Calculated properties

| formula | space group | system | theory | remark | magnetic moment [μB/atom] | observed |
|---|---|---|---|---|---|---|
| Zr-Fe-Ir-In compound ZrFeIrIn | F-43m | fixed TiFeIrIn cell | DFT (PBEsol) | - | 0.0 | - |
| Zr2CoIr3In2 | C222 | +3% biaxial strain in the (010) plane | r²SCAN+rVV10 | - | 0.2 | - |
| CrAg3Te4 | P-43m | - | MS2 | - | 0.2 | - |
| Y3Co2Pd | P4/mmm | - | PBEsol+SOC | - | 0.2 | - |
| Sr2AlFeO6 | Fm-3m | - | DFT-LDA | not the ground state | 0.3 | - |
| Sc-Ti-In compound Sc3Ti3In2 | Amm2 | - | DFT-LDA | - | 0.0 | - |
| Mn-Pt-Cu compound MnPtCu2 | I4/mmm | uniaxial strain ε = +3% along [110] | DFT (PBEsol) | - | 1.0 | - |
| TaCo2Ni | P4/mmm | - | LDA (VWN) | - | 0.2 | - |
| Pb2FeWO6 (lead iron tungsten oxide) | Fm-3m | fixed Ba2FeWO6 cell | v2-sregTM | - | 0.4 | - |
| CrCl3 (chromium chloride) | R-3c | - | r2SCAN meta-GGA | - | 0.0 | CrCl3 (R-3): saturation moment per atom 0.72 μB (in a saturating field, magnetometry) |
| NbMoSeTe3 | P3m1 | +3% biaxial strain in the (0001) plane | r2SCAN meta-GGA | - | 0.1 | - |
| Mg-Sr-Er compound Mg8Sr3Er | P-4m2 | - | HSE06 hybrid DFT | - | 0.2 | - |